Formula, Symmetry, Case, Method, Remark, Result, experiment
orthorhombic NaOH, Cmc2_1, (010) facet, "HSE06, with the vacuum from r²SCAN+rVV10", -, ionisation energy by HSE06 4.94 eV; electron affinity by HSE06 -0.51 eV, -
orthorhombic ErNiIn2, Cmcm, -, r2SCAN meta-GGA, -, volume 20 Å³ per atom, -
monoclinic LaGdAc2O6, C2/m, -, r2SCAN meta-GGA, -, formation energy -3.6 eV per atom, -
orthorhombic LiCl·H2O, Imma, -, r2SCAN meta-GGA, -, volume 11 Å³ per atom, LiH2ClO (Cmcm): volume 11.10 Å³/atom (diffraction)
rhombohedral Ti3Ru5Ge2, R-3m, -, r2SCAN meta-GGA, -, volume 14 Å³ per atom, -
cubic LiAcTe2, Fm-3m, "(111) facet, another cut", r²SCAN+rVV10, -, surface energy 0.5 J/m², -
orthorhombic SrMo2N3, Cmmm, (041) facet, r²SCAN+rVV10, -, surface energy 0.9 J/m², -
NdCuO2, P63/mmc, -, r2SCAN meta-GGA, 4f levels left out, computed least direct gap 2.76 eV, NdCuO2 (R-3m): optical gap 3.14 eV (powder)
LAU-type SiO2 containing 4 bridging NH groups, -, -, our DFT code (rVV10), -, stiffness under even strain 36.4 GPa; static permittivity 3.57; density 1.78 g/cm³, -
tetragonal BaAg2GeS4, I-42m, -, r²SCAN+rVV10, -, formation energy -0.9 eV per atom, -
tetragonal Sm2Pd2Pb, P4/mbm, -, r2SCAN meta-GGA, -, formation energy -0.9 eV per atom, -
"SiC: 4H-SiC with 3 C removed, structure d814e1", -, -, our DFT code (PBEsol), -, energy from the start -0.48 eV, -
rhombohedral TlScO2, R-3m, -, r2SCAN meta-GGA, -, formation energy -2.6 eV per atom, -
"4H-SiC crystal grown in hydrogen (10^−1 bar, 2200 °C, anion share 1) with Al incorporated at 10^20 cm⁻³", -, -, VASP (PBEsol with hybrid band edges), "hydrogen from H2 or its compound with the anion, whichever gives it the lower chemical potential", log10 of the holes per cm³ 17.61; log10 of the solubility per cm³ 20.36; supersaturation -0.288 eV, -
cubic BaF2, Fm-3m, -, r2SCAN meta-GGA, -, formation energy -4.2 eV per atom, formation enthalpy -1207.1 kJ/mol (298 K)
tetragonal TlLaThN2, I4mm, no spin, r2SCAN meta-GGA, -, computed band gap 0.0 eV, -
Be2P2O7, Pmn21, -, DD-r²SCANH, -, computed band gap 11.2 eV, -
trigonal Pd3H2, P-3m1, face: (0 0 1), "a learned potential, on slabs that it relaxed and DFT didn't", -, "mean surface energy of the equilibrium shape, from slabs that a learned potential relaxed and DFT didn't 1.27 J/m²; share of the equilibrium shape on its main form of face, from slabs that a learned potential relaxed and DFT didn't 50 %; flatness of the equilibrium shape, from slabs that a learned potential relaxed and DFT didn't 1.4; elongation of the equilibrium shape, from slabs that a learned potential relaxed and DFT didn't 1; sphericity of the equilibrium shape, from slabs that a learned potential relaxed and DFT didn't 0.88; share of the equilibrium shape on {001}, from slabs that a learned potential relaxed and DFT didn't 33 %", -
"SnS containing 10^18.2 Na atoms/cm³, grown at 275 °C and anion richness 1 (0 = anion-poor, 1 = anion-rich)", -, -, VASP (PBEsol with hybrid band edges), an upper limit, log10 of the compensating charge per cm³ 12, -
monoclinic YOF, P2_1/c, -, r²SCAN+D4, -, formation energy -4.2 eV per atom, "YOF (R-3m): formation enthalpy -1235 kJ/mol (powder, 298 K, oxide melt drop solution calorimetry)"
trigonal Cs3Sc(AsO4)2, P-3m1, -, r2SCAN meta-GGA, -, density 4.78 g/cm³; energy above competing phases -19 meV/atom; cohesive energy 4.63 eV/atom, -
Ag2CrO4, Fddd, -, r²SCAN+rVV10, -, volume 13 Å³ per atom, Ag2CrO4 (Pnma): volume 13.99 Å³/atom (diffraction)
Pb5Sn4Te10, P4/m, -, r2SCAN meta-GGA, -, computed band gap 0.0 eV, -
orthorhombic ThHf2Bi, Cmcm, (131) facet, r2SCAN meta-GGA, -, surface energy 1.4 J/m², -